First-principles data

Nb₄AlSiN₂ (P6̄m2); PBEsol+DMFT; largest long-lived d-shell local moment in the paramagnetic state: 0.094 μB; maximum equal-time d-shell moment: 1.693 μB; quasiparticle mass renormalization: 1.092
LiVN₂ (I4̄2d); r2SCAN (remark: without LO-TO splitting); ω_max(Γ): 918 cm⁻¹
RuNiCuAl₂ (I4mm), +2.4% uniaxial strain parallel to [110]; OFR2; density of electronic states g(E) within roughly 0.2 eV on either side of the Fermi level: 0.455 states/eV per atom
VFeSb (F-43m), +1% uniaxial strain along [001]; GW (G0W0 from PBEsol); theoretical Eg: 0.4 eV
Hf₄CO₃ (Pm3̄m); PBEsol; lowest optical-branch frequency at the BZ center (negative for an imaginary mode): -165.4 cm⁻¹
SrIrIn₂ (Cmcm); PBEsol; average volume per atom: 23 A^3/atom
HfSn2S5Se (Cm), -3% uniaxial strain along [001]; GW (G0W0 from PBE); theoretical Eg: 1.4 eV
MgPbSn₂Te₄ (P2/m); PBEsol (remark: without LO-TO splitting); ω_max(Γ): 166 cm⁻¹
CaHfNbIr₂ (I4̄m2); LDA (remark: doubtful: it includes the strain energy of another functional's geometry); formation energy per atom: -0.5 eV/atom
TaMo (Fd3̄m); r2SCAN; formation energy per atom: -0.1 eV/atom
Sn₅SiC₂ (R3m); PBEsol (remark: without LO-TO splitting); ω_max(Γ): 573 cm⁻¹
BaSiF6 (R-3m), +1% uniaxial strain along [0001]; HSE06; average volume per atom: 13 A^3/atom [expt.: unstrained BaSiF6 (R-3m): volume 13.08 Å³/atom (diffraction)]
WMoRu₅Cu (Amm2); SevenNet-0 (machine-learned potential); lowest optical-branch frequency at the BZ center (negative for an imaginary mode): 53.62 cm⁻¹
Al₄PAs₃ (Pm); GFN1-xTB (tight binding); average volume per atom: 22 A^3/atom
Nb₃Cu₂Al (P4/mmm); PBEsol; resistivity–mean free path product in the basal plane: 7.237 10⁻¹⁶ Ω m²; c-axis resistivity scaling figure of merit (ρ0λ): 38.22 10⁻¹⁶ Ω m²; Poisson's ratio νH in the Hill approximation: 0.323; aggregate compressional wave velocity VP: 5.766 km s⁻¹; transverse acoustic velocity vT in polycrystalline form: 2.947 km s⁻¹; Debye temperature from elastic constants: 397.7 K
ZrTiS₄ (P2/m); rVV10; mean distance between the sulfur site and the 3 closest atoms: 2.519 Å
InHSe (P1̄); r2SCAN+D3(BJ); theoretical Eg: 1.8 eV
AuFeI4 (I-4); MACE-MPA-0 (machine-learned potential) (remark: not the ground state); formation energy per atom: -0.3 eV/atom
La₂BiO₂ (I4/mmm), [001], [100] shear strain component = +3.38%; PET-OMAD-S (machine-learned potential); lowest optical-branch frequency at the BZ center (negative for an imaginary mode): 42.87 cm⁻¹
rhombohedral bismuth telluride (R3̄m), under 3 GPa pressure; LDA; average volume per atom: 31 A^3/atom [expt.: Bi2Te3 (R-3m) at ambient pressure: volume 33.95 Å³/atom (diffraction)]
CoNi₃Ag₂ (P2/m), lattice fixed to that of CoNi₃Cu₂; PBEsol; density of electronic states g(E) within roughly 0.2 eV on either side of the Fermi level: 1.004 states/eV per atom; spin polarization around the Fermi energy: -65.35 %; maximum site-projected spin moment: 1.571 μB
Mn₄BC (I422); r2SCAN; formation energy per atom: 0.2 eV/atom
Ta₂NbW₃C₄ (Pm); r2SCAN; bulk elastic modulus: 318 GPa
Ba₂CrSbO₆ (Fm3̄m), +1.5% (111) biaxial strain; PET-OMat-S (machine-learned potential); lowest optical-branch frequency at the BZ center (negative for an imaginary mode): 108.6 cm⁻¹